Calculated properties

[HSE06@PBE] ordered Ga0.5Al0.5As0.5Sb0.5 (space group R3m): calculated direct band gap = 1.040 eV
[GGA-PBEsol] c-boron arsenide, +3.38% [001]/[110] shear strain (remark: without LO-TO splitting): top zone-centre optical mode = 707 cm-1; vs lab value: unstrained BAs (zinc blende, F-43m): highest zone-centre phonon 697.7 cm⁻¹ (single crystal, Raman spectroscopy)
[GGA-PBE] ordered Hf0.75Zr0.25O2 (space group Amm2), uniaxial strain ∥ [100]: +0.8% (remark: doubtful): directionally averaged hole effective mass (harmonic mean) = 1.181 m₀
[r²SCAN] ordered Hf0.25Ti0.75O2 (space group Cm): calculated direct band gap = 3.015 eV